First-principles data

| Formula | Symmetry | System | Theory | Remark | Result | lab value |
|---|---|---|---|---|---|---|
| Nb<sub>2</sub>CN | Imm2 | +3% biaxial strain in the (010) plane, other dimensions held | DFT (r2SCAN) | - | calculated band-gap energy 0.00 eV | - |
| SnGe | F-43m | - | DFT (PBE) | - | V/N 30.0 A^3/atom | - |
| InBNSb | P3m1 | on the lattice of InBNAs | hybrid DFT (HSE06) | - | calculated band-gap energy 0.00 eV | - |
| ordered Ta<sub>2</sub>Mo<sub>0.5</sub>W<sub>0.5</sub>Co | P4/mmm | - | DFT (PBEsol) | - | net magnetization 0.23 μ_B/atom | - |
| PNbS<sub>4</sub> | I-4 | +1% biaxial strain in the (001) plane | DFT (PBE) | - | ΔE vs. the undeformed cell 0.190 meV per atom; mean biaxial stress (tension positive) 0.121 GPa | - |
| Ba<sub>2</sub>SrTi<sub>3</sub>O<sub>9</sub> | Cm | +1% biaxial strain in the (001) plane, other dimensions held | PBE+U | doubtful | hole effective mass (harmonic mean over directions) 1.172 m_0; ΔE vs. the undeformed cell 3.204 meV per atom; mean biaxial stress (tension positive) 3.560 GPa | - |
| TiTa<sub>2</sub>NbCo<sub>8</sub> | P3m1 | - | DFT (r2SCAN) | doubtful: it includes the strain energy of another functional's geometry | formation enthalpy -0.11 eV/atom | - |
| ordered Mg<sub>0.2</sub>Cd<sub>0.2</sub>Zn<sub>0.6</sub>O | R3m | +3% biaxial strain in the (10-10) plane | DFT (PBE) | - | ΔE vs. the undeformed cell 12.06 meV per atom; mean biaxial stress (tension positive) 4.974 GPa | - |
| ordered AlSe<sub>0.5</sub>S<sub>0.5</sub> | P3m1 | +3% biaxial strain in the (0001) plane | PBE+D3(BJ) | - | electron band mass 0.48 m_0 | - |
| ordered Mg<sub>0.5</sub>Zn<sub>0.5</sub>Se | P3m1 | - | DFT (PBE) | - | electron band mass 0.13 m_0 | - |
| BiSbSeTe<sub>2</sub> | P1 | +6.75% shear strain between [100] and [001] | r2SCAN+rVV10 | - | calculated E<sub>g</sub> (direct) 0.364 eV | - |
| ordered Hf<sub>0.5</sub>Ti<sub>0.5</sub>Ge | Pmma | -3.6% uniaxial strain along [001] | DFT (PBEsol) | doubtful | ΔE vs. the undeformed cell 6.384 meV per atom | - |
| PtTiSi | F-43m | - | optB88-vdW | doubtful | DOS near E<sub>F</sub> (about ±0.2 eV) 0.932 states/eV per atom; DOS spin polarization near E<sub>F</sub> 42.89 % | - |
| cadmium metastannate | R32 | - | DFT (PBEsol) | - | calculated E<sub>g</sub> (direct) 0.589 eV | CdSnO3 (Pnma): band gap 3.0 eV (powder) |
| GaAl<sub>2</sub>BN<sub>4</sub> | Pm | at 6 GPa | HSE06@PBE | - | calculated band-gap energy 4.73 eV | - |
| AlF3 | Pm-3m | +2% biaxial strain in the (001) plane, other dimensions held | HSE06@PBE | - | calculated band-gap energy 9.71 eV | unstrained AlF3 (R-3c): band gap 11.0 eV (approximate value) |
| PbSnO3 | Pm-3m | on the lattice of PbTiO3 | DFT (PBEsol) | - | electron band mass 0.31 m_0 | - |
| wurtzite aluminum arsenide | - | - | WC | - | calculated E<sub>g</sub> (direct) 1.700 eV | AlAs (F-43m): smallest direct gap 2.9 eV (300 K) |
| Li2VNbO6 | R-3 | - | DFT (r2SCAN) | doubtful: it includes the strain energy of another functional's geometry | formation enthalpy -2.54 eV/atom | - |
| PrCu3C2 | P6/mmm | - | LAK | - | DOS spin polarization near E<sub>F</sub> 37.94 %; max. atomic spin moment m<sub>s</sub> 2.063 μB | - |
| ordered MoS<sub>1.5</sub>Te<sub>0.5</sub> | P3m1 | +1.5% uniaxial strain along [0001] | PBE+D3(BJ) | - | calculated band-gap energy 0.39 eV | - |
| Cs<sub>4</sub>Au<sub>6</sub>S<sub>5</sub> | P31m | +1.5% uniaxial strain along [0001], other dimensions held | HSE06@PBE | - | calculated band-gap energy 3.13 eV | - |
| ordered Ta<sub>0.5</sub>Nb<sub>0.5</sub>VNi | Amm2 | - | DFT (PBE) | - | a 8.072 Å; cell length b 4.907 Å; cell length c 8.511 Å | - |
| MgGeO<sub>2</sub>I<sub>2</sub> | Pmm2 | - | DFT-LDA | - | V/N 19.9 A^3/atom | - |
| HfWTi<sub>2</sub>O<sub>8</sub> | Cmmm | - | HSEsol | - | net magnetization 0.17 μ_B/atom | - |
| ordered CdS<sub>0.5</sub>Te<sub>0.5</sub> | R-3m | - | SCAN | doubtful: it includes the strain energy of another functional's geometry | formation enthalpy -0.44 eV/atom | - |
| HfSi<sub>7</sub>C<sub>8</sub> | P3m1 | - | DFT-LDA | - | wavenumber of the lowest-lying optical phonon at the Brillouin zone centre (negative if imaginary) -42.07 cm^-1; orientationally averaged electronic relative permittivity ε<sub>r</sub>,∞ 8.738; long-wavelength index of refraction (isotropic average) 2.956 | - |
| 4H-Si | P63/mmc | +2% biaxial strain in the (11-20) plane | GFN1-xTB (tight binding) | - | electron band mass 0.38 m_0 | unstrained Si (phase not stated): electron mass 0.19 m_e (smallest effective mass) |
| ordered Zr<sub>0.25</sub>Ti<sub>0.75</sub>N | C2/m | -1.5% uniaxial strain along [001] | DFT (PBE) | - | DOS near E<sub>F</sub> (about ±0.2 eV) 0.422 states/eV per atom; ΔE vs. the undeformed cell 2.679 meV per atom; uniaxial stress σ (positive in tension) -5.538 GPa | - |
| ordered Sc<sub>0.5</sub>In<sub>0.25</sub>Al<sub>0.25</sub>N | P3m1 | - | DFT (PBEsol) | - | calculated E<sub>g</sub> (direct) 1.720 eV | - |
| In<sub>3</sub>Ga<sub>2</sub>N<sub>3</sub>As<sub>2</sub> | Imm2 | - | DFT (PBE) | - | DOS near E<sub>F</sub> (about ±0.2 eV) 0.126 states/eV per atom | - |
| zinc-blende indium arsenide | - | +1% biaxial strain in the (110) plane | GFN1-xTB (tight binding) | - | wavenumber of the lowest-lying optical phonon at the Brillouin zone centre (negative if imaginary) 223.1 cm^-1 | - |